Simulation summary

## TaNb2Mo2Si10 (001) (Fmmm), film thickness 11.4 Å
v2-sregTM results
density of states within about 0.2 eV of the Fermi level: 0.524 states/eV per atom

## V5Ge (100) (Cmmm), film thickness 6.2 Å
PET-OMAD-S (machine-learned potential) results
surface energy: 2.39 J/m2

## MoWTe4 (Pmn21)
r2SCAN+D3(BJ) results
formation energy: -0.20 eV/atom

## AgCu2I4 (P-42m)
rev-vdW-DF2 results
density of states within about 0.4 eV of the Fermi level: 0.783 states/eV per atom

## TiNb2C2 (110) (C2/c), film thickness 17.8 Å
WC results
remark: doubtful: it includes the strain energy of another functional's geometry
surface energy: 3.36 J/m2

## KCNSe (P21/c)
r²SCAN results
volume: 24.7 Å³/atom

## SnSi9 (I-4), neutral Si vacancy (site 2 of 3), 30-atom simulation cell
rVV10 results
calculated gap between filled and empty levels: 0.000 eV

## TiZnGa (11-20) (P-6m2), film thickness 12.5 Å
HSEsol results
density of states within about 0.2 eV of the Fermi level: 0.390 states/eV per atom

## alpha′-Ga2S3 (Cc), Li atom occupying a Ga lattice site (site 1 of 2), 1 in every 24 substituted
r²SCAN results
lattice constant a: 11.30 Å
lattice constant b: 6.433 Å
lattice constant c: 7.001 Å
mean distance from the doped site to its 4 nearest neighbours: 2.392 Å
change in volume per atom: -0.320 %

## In7GaP8 (Fmm2)
PBEsol results
calculated widest gap near the Fermi level: 0.665 eV
calculated gap between filled and empty levels: 0.665 eV

## Cd4HgO5 (100) (C2/m), film thickness 14.4 Å
optPBE-vdW results
remark: doubtful: it includes the strain energy of another functional's geometry
surface energy: 1.53 J/m2

## Mg2Co4As3P (Amm2)
PBEsol results
energy of mixing from MgCo2P2 and MgCo2As2 in the I4/mmm structure: 7.463 meV/atom
Poisson's ratio (Hill average): 0.365
longitudinal speed of sound in a polycrystal: 5.298 km/s
transverse speed of sound in a polycrystal: 2.441 km/s
elastic Debye temperature: 338.0 K

## Co (P6/mmm), (10-11) surface, 9.8 Å film
LDA results
remark: doubtful: it includes the strain energy of another functional's geometry
surface energy: 2.94 J/m2
lab value: Co (Fm-3m): mean surface energy = 1.95 J/m² (solid at melting point)

## Pd4Au3Al (I4/mmm)
BEEF-vdW results
density of states within about 0.2 eV of the Fermi level: 0.203 states/eV per atom

## SmCo2B2 (101) (I4/mmm), film thickness 6.6 Å
PBEsol results
work function: 4.63 eV

## Mo2Pd10CuAg3 (Amm2)
EAM (force field) results
bulk modulus: 146 GPa

## Ir2Sn3 (C2/c)
r2SCAN+SOC results
calculated band gap: 0.00 eV

## Ag2HgGeS2Se2 (C2), neutral Se-on-S antisite, 32-atom supercell, elemental reference states
HSE06 results
formation energy: 0.06 eV

## V2Pd5 (001) (C2/c), film thickness 10.5 Å
HSE06 results
density of states within about 0.2 eV of the Fermi level: 0.345 states/eV per atom
spin polarisation near the Fermi level: 11.50 %
largest spin moment on one atom: 2.188 μB

## Ag2PbSnCl6 (R3)
r²SCAN results
calculated widest gap near the Fermi level: 3.291 eV
calculated gap between filled and empty levels: 3.291 eV

## Sr2AgGa (Amm2)
HISS results
calculated band gap: 0.00 eV

## BaAsF (C2/m)
PBEsol results
density of states within about 0.2 eV of the Fermi level: 0.126 states/eV per atom

## TiVInC (P-3m1), Zn atom occupying an In lattice site, 1 in every 8 substituted
r2SCAN+rVV10 results
density of states within about 0.4 eV of the Fermi level: 0.489 states/eV per atom

## orthorhombic MgGeN2 (Pna2_1)
B1WC results
calculated widest gap near the Fermi level: 4.044 eV
calculated gap between filled and empty levels: 4.044 eV
lab value: MgGeN2 (Pna21): band gap = 4.28 eV (film, optical transmittance)